Sr3Co8C6 [Fmmm] by PBE => largest atomic spin magnetic moment 0.460 Bohr magnetons
orthorhombic NiGe [Pnma], +2% uniaxial strain along [010] by PBE => volume 13.8 Å³ per atom [expt.: unstrained NiGe (Pnma): volume 13.40 Å³/atom (diffraction)]
orthorhombic InGaSbAs [I2_12_12_1, no. 24] by PBE => elastic Debye temperature θD 237.9 K
ZnHgSeTe [R3m] by Stillinger-Weber (force field) => Hill-averaged shear modulus GH 19.13 GPa, VRH-averaged elastic modulus E 51.46 GPa, C11 77.23 GPa, C12 41.54 GPa, C13 42.49 GPa, C33 94.39 GPa
cubic IrCu3N [Pm-3m, no. 221] by revPBE => N(E) within ~0.2 eV of EF 0.809 states/eV per atom
tetragonal InScN2 [P-4m2, no. 115], using the GaScN2 cell parameters by PBE => computed band-gap energy 1.68 eV
cubic Ca3SrS [Pm-3m, no. 221] by PET-OMAD-S (machine-learned potential) (remark: without LO-TO splitting) => highest Γ-point phonon frequency 226 cm^-1
molybdenum ditelluride, two-dimensional crystal, under an in-plane biaxial strain of +6% by revPBE => N(E) within ~0.2 eV of EF 0.408 states/eV per atom
rock-salt zirconium nitride by LDA => volume 11.6 Å³ per atom [expt.: volume 11.99 Å³/atom (diffraction)]
tetragonal Pt8In2P [P4/mmm, no. 123] by PBE => N(E) within ~0.4 eV of EF 0.399 states/eV per atom
InBPAs [Pmm2] by PBEsol => minimum optical phonon frequency ω_min at the Γ point (imaginary modes negative) 77.40 cm^-1
monoclinic HfSnSe4 [P2/m, no. 10] by r²SCAN+rVV10 => N(E) within ~0.2 eV of EF 0.156 states/eV per atom
trigonal SnSi2Ge3 [P3m1, no. 156], -1% uniaxial strain parallel to [0001] by GFN1-xTB (tight binding) => energy difference ΔE with respect to the unstrained lattice 0.836 meV per atom, uniaxial stress (tension positive) -1.082 GPa
trigonal Cu3In [P-3m1, no. 164] by PBEsol (remark: doubtful) => N(E) within ~0.2 eV of EF 0.304 states/eV per atom
orthorhombic Mn2Mo2O7 [Fdd2, no. 43] by PBE+U => largest atomic spin magnetic moment 4.600 Bohr magnetons
orthorhombic KY2CuS4 [Cmcm, no. 63], +0.5% equibiaxial strain in (001) by HSE06 => computed band-gap energy 1.91 eV